- TaNbN2 (No. 44), (100) surface plane, 4.4 Å thick film: DFT-PBEsol work function φ 4.1 eV
- ScAg, film, in (110) orientation,, thickness of about 10 Å, with substitution of the outermost Sc by Li: DFT-PBEsol DOS within ~0.2 eV of E_F 0.542 states/eV per atom
- Li4TaNb3O12 (R3): MACE-MPA-0 (machine-learned potential) shear sound speed (polycrystalline) 3.334 km/s, Debye temperature from elastic constants 495.3 K
- Mg3Zn5O8 (No. 8), gallium substituting for zinc (Ga(Zn)) (site 2 of 4), on 1 of 10 sublattice sites: DFT-r2SCAN substitution energy E_sub 0.3 eV
- La3Rh3Sn2Sb (No. 38): DFT-r2SCAN (remark: doubtful: it includes the strain energy of another functional's geometry) enthalpy of mixing ΔH_mix from the P-62m end members LaRhSn and LaRhSb -20.26 meV atom⁻¹
- IrCoAl2 (P4/mmm), (110) surface, 8.3 Å film: DFT-PBEsol work function φ 5.0 eV
- α-TeO2 (No. 92): DFT (LDA) theoretical E_g 2.8 eV [expt.: optical gap 3.75 eV (α)]
- KBa3Ru2O9 (P63/mmc): DFT-PBE theoretical max. energy gap near E_F 0.342 eV, theoretical E_LUMO − E_HOMO 0.000 eV
- Ru2PSb (No. 31), (010) surface plane, 12.9 Å thick film: DFT-PBE work function φ 4.4 eV
- NbWTe4 (No. 8), nanosheet, 4 monolayers: PBE+D3(BJ) cleavage energy 0.7 J m⁻²
- Pb5CdS5Te (No. 1), neutral lead monovacancy (V(Pb)) (site 3 of 5), pure-element reservoirs, 24-atom supercell: RPBE (remark: doubtful: it includes the strain energy of another functional's geometry) E_f 2.4 eV
- MoCr2Si6 (C222), Ta substituting for Mo, 1 in 4: DFT-PBE substitution energy E_sub 0.4 eV
- MoTeSe (C2/m), sheet, 2 layers: r2SCAN+D3(BJ) theoretical E_g (direct) 1.287 eV
- Ga3Al5Sb2As6 (No. 8): DFT-PBE V/N 25 Å³/atom
- delafossite AgInO2 (R-3m), neutral O vacancy, 28-atom cell, from the pure elements: DFT-PBE E_f 2.9 eV
- InAlPSb (No. 156), tin substituting for indium (Sn(In)), on 1 of 9 sublattice sites: DFT-r2SCAN substitution energy E_sub 1.0 eV
- Rh (Fm-3m), (110) surface, 5.3 Å film: DFT-PBEsol theoretical E_g 0.0 eV [expt.: bulk Rh (Fm-3m): band gap 0 eV (a metal, no gap)]
- NbWS3Te (No. 156), neutral tungsten monovacancy (V(W)), pure-element reservoirs, 24-atom supercell: MACE-MPA-0 (machine-learned potential) (remark: doubtful: it includes the strain energy of another functional's geometry) E_f 3.9 eV
- CdZn2SSe2 (No. 8), (010) surface plane, 8.1 Å thick film: HSE06@PBE electron affinity χ 3.8 eV
- SiSe2 (No. 122), (110) surface plane, 12.1 Å thick film: PBE0@PBE IP 7.3 eV
- CdSnS3 (No. 155), bismuth substituting for tin (Bi(Sn)), on 1 of 6 sublattice sites: DFT-PBE (remark: doubtful: it includes the strain energy of another functional's geometry) substitution energy E_sub 0.9 eV
- GeSn7 (No. 215), neutral tin monovacancy (V(Sn)) (next to 1 Ge and 3 Sn), 32 atoms/cell: PBE+D3(BJ) DOS within ~0.4 eV of E_F 0.330 states/eV per atom
- luzonite AlGa3As4, cadmium substituting for gallium (Cd(Ga)), on 1 of 12 sublattice sites: DFT-PBEsol theoretical max. energy gap near E_F 0.624 eV, theoretical E_LUMO − E_HOMO 0.000 eV [expt.: Ga0.75Al0.25As (alloy, F-43m): band gap 1.81 eV (film, 300 K, direct, reflectivity)]
- Ti4CN3 (No. 12), (010) surface plane, 7.5 Å thick film: DFT (LDA) surface energy γ 3.6 J m⁻²
- YNbO4 (P2/c), (001) surface, 7.9 Å film: DFT-PBEsol IP 7.2 eV
- β-CoAl, (110) surface plane, 12.0 Å thick film: DFT (LDA) work function φ 5.1 eV
- LiO4I (No. 88): PBEsol+D3 (remark: doubtful: it relaxed to a cell whose proportions differ from the given one's by over 8%) V/N 12 Å³/atom [expt.: LiO4I (P21/c): volume 14.40 Å³/atom (diffraction)]
- Zr2AlN MAX phase, (10-10) surface plane, 11.2 Å thick film: AM05 (remark: doubtful: it includes the strain energy of another functional's geometry) surface energy γ 2.5 J m⁻²
- Ca3As2O8 (R-3m): DFT-PBEsol formation energy from the elements -2.3 eV per atom [expt.: Ca3As2O8 (R3c): formation enthalpy -796 kcal/mol (298 K)]
- CuGaAl (No. 216), neutral gallium monovacancy (V(Ga)), pure-element reservoirs, 24-atom supercell: DFT-PBEsol E_f 1.9 eV
- Cs2Ca2Br5Cl (I4/mmm): PET-OMat-S+D3(BJ) (machine-learned potential) Voigt–Reuss–Hill shear modulus 12.61 GPa, Young's modulus E in the Hill approximation 31.80 GPa, maximum zone-centre phonon frequency ω_max of the modelled cell 253.4 cm^-1, ν_VRH 0.261, longitudinal sound speed in the polycrystalline material 3.285 km/s, shear sound speed (polycrystalline) 1.867 km/s
- In2GaSb3 (P3m1): AM05 (remark: doubtful) DOS within ~0.2 eV of E_F 0.024 states/eV per atom